Simulation summary

crystal & space group & system & theory & remark & result & measured \\
\hline
TiNiGe2 & Pmn2_1 & (001)-plane biaxial strain: -2.25% & SCAN & - & calculated band gap 0.00 eV & - \\
kyawthuite (BiSbO4) & C2/c & (001)-plane biaxial strain: -1% & DFT (PBEsol) & - & a-axis lattice constant 11.88 Å; cell length b 4.887 Å; c-axis lattice parameter 5.543 Å; D_calc 8.445 g cm⁻³; avg. NN distance r_NN 2.013 Å; min. Bi–1NN distance 2.170 Å & BiSbO4 (C2/c): b = 4.889 Å (powder XRD, on the paper's own axes) \\
Cd2SeTe & P3m1 & -1.6% biaxial strain in the (0001) plane & HSE06 hybrid DFT & - & calculated minimum direct band gap 1.099 eV & - \\
RuCoSi4 & R-3m & - & DFT (PBE) & - & a-axis lattice constant 3.758 Å; c-axis lattice parameter 20.55 Å; D_calc 5.398 g cm⁻³; avg. NN distance r_NN 2.324 Å & - \\
monoclinic InSe & C2/m & - & HSE06@PBE & - & calculated band gap 1.09 eV & InSe (hexagonal): band gap 1.32 eV (30 K) \\
SnBi2Te4 & - & freestanding sheet & WC & - & electron affinity (EA) 4.39 eV & - \\
Sc2ZrAs2Se2 & Pmmm & (010)-plane biaxial strain: +4.5% & DFT (PBEsol) & - & average volume per atom 23.6 Å3/atom & - \\
SrRh2 & Fd-3m & - & DFT (PBEsol) & - & min. optical phonon freq. at Γ (imag. as negative) 81.07 cm-1 & - \\
hexagonal FeTe & P6_3/mmc & relaxed from Pnma & LAK & doubtful: it includes the strain energy of another functional's geometry & E_form 0.44 eV per atom & - \\
cubic GeTe & - & - & DFT (PBE) & - & D_calc 6.160 g cm⁻³; avg. NN distance r_NN 2.999 Å; a-axis lattice constant 5.999 Å; shortest interatomic distance involving Ge 2.999 Å & density 6.19 g/cm³ (β, cubic), a = 6.012 Å (β, cubic) \\
Li3CoB3O7 & P-1 & - & PBE+U & - & E_form -2.52 eV per atom & - \\
Ga2AlPAs2 & I-4m2 & - & DFT (PBE) & - & average volume per atom 22.7 Å3/atom & - \\
Li2NaGa2 & I4/mmm & - & PET-OMAD-S (machine-learned potential) & - & Voigt–Reuss–Hill shear modulus 14.37 GPa; Young's modulus (Voigt–Reuss–Hill average) 35.83 GPa; elastic constant C11 60.91 GPa; elastic constant C12 -4.75 GPa; elastic constant C13 13.86 GPa; elastic constant C33 44.36 GPa & - \\
ordered ReS1.5Se0.5 & P3m1 & cell parameters taken from W2S3Se & DFT (PBEsol) & - & total magnetic moment per atom 0.04 Bohr magnetons per atom & - \\
AlB3N3P & Pmm2 & - & PBE+D3(BJ) & - & static dielectric constant 9.7 & - \\
rock-salt SnS & Fm-3m & - & r2SCAN meta-GGA & doubtful: it includes the strain energy of another functional's geometry & E_form -0.39 eV per atom & SnS (Pnma): formation enthalpy -100 kJ/mol (298 K) \\
In2Al4N5Sb & P3m1 & pressure: 1 GPa & rev-vdW-DF2 & - & relative volume change -1.153 % & - \\
Mg3Zn3W2N8 & Pm & - & DFT (PBEsol) & - & hole eff. mass (directional harmonic avg.) 1.361 m_e; Voigt–Reuss–Hill shear modulus 58.27 GPa; Young's modulus (Voigt–Reuss–Hill average) 153.9 GPa; ν (Hill average) 0.321; longitudinal sound speed in the polycrystalline material 5.955 km/s & - \\
BaCd2P2 & P-3m1 & - & HSE06 hybrid DFT & - & calculated band gap 1.21 eV & band gap 1.46 eV (powder, photoluminescence) \\
ordered HfS1.5Se0.5 & P3m1 & - & PBE+D3(BJ) & - & calculated band gap 0.48 eV & - \\
Hf2Ni & I4/mcm & - & DFT (PBEsol) & - & D_calc 13.39 g cm⁻³; avg. NN distance r_NN 2.653 Å; a-axis lattice constant 6.334 Å; c-axis lattice parameter 5.141 Å; mean distance between the hafnium site and the 15 closest atoms 3.088 Å & a = 6.405, c = 5.252 Å \\
SiO2 & P6222 & +3.6% shear strain between [0001] and [11-20] & non-SCC DFTB (tight binding) & - & strain energy per atom 0.628 meV/atom; τ_shear 0.865 GPa & - \\
WMoS2Se2 & Cm & - & optB88-vdW & doubtful: it includes the strain energy of another functional's geometry & E_form -0.80 eV per atom & - \\
SnSi3C4 & Cm & - & PET-MAD-S 1.6 (machine-learned potential) & - & Voigt–Reuss–Hill shear modulus 150.5 GPa; Young's modulus (Voigt–Reuss–Hill average) 360.6 GPa; ν (Hill average) 0.198; empirically predicted hardness H_V 22.72 GPa; longitudinal sound speed in the polycrystalline material 9.487 km/s; v_t (polycrystal) 5.820 km/s & - \\